Computed values

r2SCAN gives beta-silver orthovanadate a formation energy of -1.23 eV per atom.
Measurements on PbSbO2I (alloy, I4/mmm) find a band gap of 2.48 eV (UV/Vis diffuse reflectance). vdW-DF-cx gives PbSbO2I in C2/m (non-spin-polarized) a calculated least direct gap of 1.81 eV.
r2SCAN+U+rVV10 gives PdV2Br4Cl2 in C2/m a magnetic moment of 0.00 μB per atom.
r2SCAN+U+rVV10 predicts that manganese hafnium bromide (MnHfBr6) in P-31c has a magnetic moment of 0.00 μB per atom.
r2SCAN+U gives La2AlVO6 in P21/c a density of 6.51 g/cm³.
r2SCAN gives potassium sodium oxide (K2Na8O5) in C2/m (metal: Na) a reduction limit against Na of 0.28 V, a capacity for Na of the first step of reduction of 157 mAh/g, an oxidation limit against Na of 1.42 V and a capacity for Na of the first step of oxidation of 157 mAh/g.
r2SCAN+U gives AcBi2NiReO9 in P21 (remark: the magnetic order is undecided) a magnetic moment of 0.14 μB per atom.
HSE06+D3 gives manganese chromium hafnium nitride (Mn2CrHf2N5) in R3m a largest atomic moment of 3.77 μB, a magnetisation of 0.00 T and a lead of parallel spins over the best other order of -239 meV per magnetic atom.
r2SCAN gives scandium uranium oxide (ScUO4) in I41/amd a volume of 11.7 Å³ per atom.
r2SCAN gives europium hydride bromide in P4/nmm a largest atomic moment of 6.73 μB, a magnetisation of 1.31 T and a lead of parallel spins over the best other order of 2 meV per magnetic atom.
optB86b-vdW gives TlLaF6 in P4/mmm a density of 8.19 g/cm³.
r2SCAN gives orthorhombic lanthanum dititanate in Cmc21 an energy given off on taking up solid Si of 0.41 eV per Si atom and a mass that the first step takes up as Si of 17.4 %.